Measurements on TlSbS2 (P-1) find an electronic permittivity of 10.732 (300 K, refractive index dispersion).
Task: estimate the PBE0 result for weissbergite (TlSbS2) (space group P-1).
Answer: electronic dielectric constant 7.30

Measurements on Y3Fe5O12 (Ia-3d) find an electronic permittivity of 5 (garnet, approximate value).
Task: estimate the hybrid DFT (HSE06) result for yttrium iron garnet (YIG) (cell and ions relaxed in r2SCAN+rVV10) (remark: on the structure from r²SCAN+rVV10).
Answer: electronic dielectric constant 4.61

Experimentally, ErFeO3 (Pnma) has a = 5.593, b = 7.602, c = 5.269 Å (295 K, powder XRD, on the paper's own axes).
Task: estimate the PBE+D3 result for ErFeO3 (space group Pnma).
Answer: unit cell dimension a 5.609 Å, unit-cell parameter b 7.551 Å and c-axis lattice parameter 5.206 Å

When MnP4 (P-1) is measured, a = 5.861, b = 5.104, c = 5.836 Å (diffraction, on the paper's own axes).
Q: What does BLYP give for 2-MnP4 (space group P-1)?
A: The unit cell dimension a is 5.216 Å, the unit-cell parameter b is 5.964 Å, the c-axis lattice parameter is 5.979 Å, the angle between the b and c axes is 107.02 deg, the β is 115.79 deg and the angle between the a and b axes is 93.54 deg.

Experimentally, Ta2C (P-3m1) has a formation enthalpy of -210 kJ/mol (298.15 K).
Task: estimate the PET-OMat (a learned potential that was trained on PBE), at its own relaxed structure and not DFT's result for anti-CdI2-type tantalum hemicarbide.
Answer: enthalpy of formation -0.60 eV per atom

Measurements on AgAlS2 (I-42d) find a = 5.72, c = 10.13 Å (chalcopyrite).
Task: estimate the optB86b-vdW result for chalcopyrite silver aluminum sulfide.
Answer: unit cell dimension a 5.714 Å and c-axis lattice parameter 10.373 Å

In the lab, Be (P63/mmc) shows a = 2.285, c = 3.583 Å (hcp).
Q: What does DFT (LDA) give for Be (beryllium) (space group P6$_{3}$/mmc, hexagonal)?
A: The unit cell dimension a is 2.228 Å and the c-axis lattice parameter is 3.512 Å.

Task: estimate the PBE+D3 result for Li$_{2}$Mo$_{2}$O$_{5}$(SeO$_{3}$)$_{2}$ (space group Pmn2$_{1}$, orthorhombic).
Answer: cell volume per atom 13.1 Å^3/atom

Experimentally, InI (Cmcm) has an electronic permittivity of 7.7.
Task: estimate the BLYP result for InI (space group Cmcm) (remark: it relaxed far from the starting structure).
Answer: electronic dielectric constant 3.34

Experimentally, GaV4S8 (F-43m) has a bulk modulus of 116.3 GPa (single crystal, 295 K, single-crystal synchrotron X-ray diffraction in a diamond anvil cell).
Q: What does DFT (LDA) give for gallium vanadium sulfide (GaV$_{4}$S$_{8}$) (space group F-43m, cubic)?
A: The K$_{0}$ is 98 GPa.

Measurements on NbPt3 (P21/m) find b = 5.537 Å (on the paper's own axes).
Task: estimate the B3LYP result for intermetallic NbPt$_{3}$ (space group P2$_{1}$/m, monoclinic).
Answer: unit cell dimension a 4.957 Å, unit-cell parameter b 5.633 Å, c-axis lattice parameter 9.466 Å and β 100.70 deg

In the lab, PbCO3 (Pnma) shows a cohesive energy of 2358.3 kJ/mol (298.15 K, atomisation enthalpy at 298 K).
Task: estimate the RPA result for cerussite (lead carbonate) (using the r²SCAN-relaxed structure).
Answer: cohesive energy per atom 4.97 eV per atom

Q: What does optB88-vdW give for LuCd$_{4}$O(BO$_{3}$)$_{3}$ (space group Cm, monoclinic)?
A: The unit cell dimension a is 7.966 Å, the unit-cell parameter b is 15.824 Å, the c-axis lattice parameter is 3.461 Å and the β is 99.57 deg.

Experimentally, Ru (P63/mmc) has a longitudinal speed of sound of 6.728 km/s (polycrystal, 293 K), a transverse speed of sound of 3740 m/s (hcp) and a Debye temperature of 555 K (compiled low-temperature limit).
Task: estimate the r2SCAN+rVV10 result for hcp ruthenium (space group P6$_{3}$/mmc, hexagonal).
Answer: v$_{L}$ 7.13 km/s, v$_{T}$ 4.14 km/s and Debye temperature θ$_{D}$ 576 K

Task: estimate the PBE0 result for OsAl2 (space group I4/mmm).
Answer: calculated energy band gap 1.63 eV

In the lab, RhGe (Pnma) shows a volume of 15.01 Å³/atom (diffraction).
Q: What does vdW-DF2 give for RhGe (rhodium germanide) (space group Pnma, orthorhombic)?
A: The cell volume per atom is 17.5 Å^3/atom.

As measured, AgSbO3 (Fd-3m) has a = 10.32 Å (pyrochlore type, X-ray powder diffraction).
Q: What does HSEsol give for pyrochlore silver antimonate?
A: The unit cell dimension a is 10.199 Å.

In the lab, CdS (F-43m) shows a volume of 24.81 Å³/atom (diffraction).
Q: What does hybrid DFT (HSE06) give for cubic cadmium sulfide (space group F-43m, cubic)?
A: The cell volume per atom is 25.5 Å^3/atom.

When MnPd (Pm-3m) is measured, the volume is 15.63 Å³/atom (diffraction).
Task: estimate the revTPSS result for intermetallic MnPd (space group Pm-3m, cubic).
Answer: cell volume per atom 14.2 Å^3/atom

As measured, EuTiO3 (Pm-3m) has a = 3.904 Å (cubic perovskite).
Q: What does DFT (r2SCAN) give for EuTiO3 (space group Pm-3m)?
A: The unit cell dimension a is 3.899 Å.

As measured, CaS (Fm-3m) has a cohesive energy of 222 kcal/mol, or 4.81 eV per atom (six-coordinate structure).
Task: estimate the r2SCAN+rVV10 result for B1 calcium sulfide.
Answer: cohesive energy per atom 5.13 eV per atom

Measurements on VMoO5 (P4/n) find an ordered moment of 0.41 μB (for V, 2 K, neutron powder diffraction).
Task: estimate the BLYP result for VMoO$_{5}$ (vanadyl molybdate) (space group P4/n, tetragonal).
Answer: spin moment per V atom 0.51 μ_B

Experiment gives GaAs (F-43m) an electronic permittivity of 11.1 (zincblende, 298 K, semi-insulating, IR reflectance).
Task: estimate the PBE0 result for ZB gallium arsenide.
Answer: electronic dielectric constant 10.7

Q: What does PBEsol-1/2 give for AsSeI (space group P21/c) (on the r2SCAN+rVV10 structure)?
A: The calculated E$_{g}$ (direct) is 2.16 eV.

Q: What does LAK give for perovskite yttrium orthoferrite (remark: without LO-TO splitting)?
A: The highest-frequency Γ mode without LO–TO splitting is 630 cm^-1.

Q: What does HSE06+D3 give for WCl$_{4}$ (tungsten tetrachloride) (space group C2/m, monoclinic)?
A: The magnetic moment per atom is 0.00 μ_B/atom.

Task: estimate the PBEsol+U result for scheelite-type europium(II) tungstate (remark: of the electrons alone, at long wavelengths, on the crystal relaxed again in that).
Answer: refractive index 1.98 and Δn 0.00295

In experiments on CrF3 (R-3c), the ordered moment is 3 μB (for Cr, 4.2 K).
Task: estimate the PBE0 result for CrF3 (space group R-3c).
Answer: spin moment per Cr atom 2.42 μ_B

Experimentally, Rb2O (Fm-3m) has a formation enthalpy of -78.9 kcal/mol (marked doubtful in source).
Q: What does DFT-PBE give for antifluorite rubidium oxide?
A: The enthalpy of formation is -0.89 eV per atom.

In the lab, Ca5(PO4)3F (P63/m) shows a = 9.37, c = 6.88 Å (apatite).
Q: What does DFT (r2SCAN) give for Ca$_{5}$(PO$_{4}$)$_{3}$F (calcium fluoride phosphate) (space group P6$_{3}$/m, hexagonal)?
A: The unit cell dimension a is 9.365 Å and the c-axis lattice parameter is 6.869 Å.

Task: estimate the rev-vdW-DF2 result for FeSO$_{4}$ (ferrous sulfate) (space group Pnma, orthorhombic).
Answer: calculated energy band gap 0.20 eV

Experiment gives InF3 (R-3c) a volume of 15.19 Å³/atom (diffraction).
Task: estimate the DFT-PBE result for InF$_{3}$ (indium fluoride) (space group R-3c, rhombohedral).
Answer: cell volume per atom 16.4 Å^3/atom